{"formula": "WMoS2Se2", "sg": "P-6m2", "case": "+0.5% uniaxial strain along [1-100]", "xc": "LDA", "calculated band gap [eV]": 0.6, "measured": "WMoS2Se2 (alloy, P63/mmc): optical gap = 1.74 eV (nanostructure, UV-Vis absorbance)"}
{"formula": "ordered KCl₀.₅Br₀.₅", "sg": "#123", "case": "at 1.5 GPa", "xc": "B3LYP", "calculated band gap [eV]": 6.4}
{"formula": "CdO₂Sn", "sg": "#99", "xc": "mBJ", "calculated band gap [eV]": 1.4}
{"formula": "ordered GaSe₀.₇₅S₀.₂₅", "sg": "#156", "xc": "r²SCAN", "calculated band gap [eV]": 1.4}